Calculated properties

## Al3As2Sb (space group Imm2, No. 44), under uniaxial strain of -1% in the [010] direction
GGA-PBEsol results
remark: without LO-TO splitting
highest Γ-point phonon frequency: 353 1/cm

## K4HgAs2 (space group R-3m, No. 166)
PET-MAD-S 1.6+D3(BJ) (machine-learned potential) results
remark: without LO-TO splitting
highest Γ-point phonon frequency: 236 1/cm

## Ga4PAs3 (space group Amm2, No. 38)
r2SCAN meta-GGA results
remark: without LO-TO splitting
highest Γ-point phonon frequency: 345 1/cm

## AgCuAl2 (space group P-6m2)
GGA-PBE results
remark: without LO-TO splitting
highest Γ-point phonon frequency: 275 1/cm

## FeIr3 (space group Pm-3m)
GGA-PBEsol results
remark: not the ground state; without LO-TO splitting
highest Γ-point phonon frequency: 181 1/cm

## SnSe, sheet, on the lattice of GeSe
GGA-PBEsol results
remark: without LO-TO splitting
highest Γ-point phonon frequency: 190 1/cm

## InAlN2 (space group P3m1), +0.75% biaxial strain in the (0001) plane
DFT-LDA results
remark: without LO-TO splitting
highest Γ-point phonon frequency: 715 1/cm

## PbF2 (space group Fm-3m, No. 225)
PET-OMAD-S (machine-learned potential) results
remark: without LO-TO splitting
highest Γ-point phonon frequency: 239 1/cm
measured: highest zone-centre phonon = 257 cm⁻¹ (300 K, Raman scattering)

## Rh2S3 (space group R-3c, No. 167), under an applied pressure of 1.5 GPa
r2SCAN meta-GGA results
remark: without LO-TO splitting
highest Γ-point phonon frequency: 427 1/cm

## Ni2AuGe (space group Fm-3m)
MACE-MPA-0 (machine-learned potential) results
remark: without LO-TO splitting
highest Γ-point phonon frequency: 166 1/cm

## CdZnTe2 (space group P3m1, No. 156), under uniaxial strain of -1% in the [11-20] direction
bond-order (force field) results
remark: without LO-TO splitting
highest Γ-point phonon frequency: 226 1/cm

## In8N7As (space group R3, No. 146)
GFN1-xTB (tight binding) results
remark: doubtful: it relaxed to a cell whose proportions differ from the given one's by over 8%; without LO-TO splitting
highest Γ-point phonon frequency: 427 1/cm

## HfVP2 (space group Imm2, No. 44)
MACE-MPA-0 (machine-learned potential) results
remark: without LO-TO splitting
highest Γ-point phonon frequency: 347 1/cm

## HfSTe, two-dimensional crystal, +2.4% in-plane biaxial strain
PET-MAD-S 1.6 (machine-learned potential) results
remark: without LO-TO splitting
highest Γ-point phonon frequency: 263 1/cm

## ZrHfO4 (space group P2_1/c, No. 14)
MACE-MPA-0+D3(BJ) (machine-learned potential) results
remark: without LO-TO splitting
highest Γ-point phonon frequency: 752 1/cm

## SnSiO4 (space group P2_1, No. 4)
MACE-MPA-0+D3(BJ) (machine-learned potential) results
remark: without LO-TO splitting
highest Γ-point phonon frequency: 1043 1/cm

## Y2Au2MgSn (space group P3m1)
PET-OMat-S (machine-learned potential) results
remark: without LO-TO splitting
highest Γ-point phonon frequency: 252 1/cm

## As2Se3, two-dimensional crystal, uniaxial ε = +1.6% along the shortest lattice translation
GGA-PBEsol results
remark: without LO-TO splitting
highest Γ-point phonon frequency: 289 1/cm

## CoFe (space group Pm-3m), at 6 GPa
CHGNet 0.3.0 (machine-learned potential) results
remark: without LO-TO splitting
highest Γ-point phonon frequency: 185 1/cm

## LiInSe2 (space group Pna2_1, No. 33), biaxial ε∥ = -2%, (010) plane
GGA-PBEsol results
remark: without LO-TO splitting
highest Γ-point phonon frequency: 365 1/cm

## Mo2Ti3N5 (space group I4/mmm, No. 139)
MACE-MPA-0 (machine-learned potential) results
remark: without LO-TO splitting
highest Γ-point phonon frequency: 503 1/cm

## Cr3Re (space group P4/mmm, No. 123)
PET-OMat-S (machine-learned potential) results
remark: without LO-TO splitting
highest Γ-point phonon frequency: 301 1/cm

## cubic KBH4 (space group F-43m), +2% uniaxial strain along [110], other dimensions held
GGA-PBE results
remark: without LO-TO splitting
highest Γ-point phonon frequency: 2342 1/cm
measured: unstrained KBH4 (rock salt type, face-centred cubic, Fm-3m): highest zone-centre phonon = 2305 cm⁻¹ (powder, Raman spectroscopy)

## 1T-TiSe2, (0001) biaxial strain, ε∥ = -3.6%, ε⊥ = 0
r2SCAN+rVV10 results
remark: without LO-TO splitting
highest Γ-point phonon frequency: 330 1/cm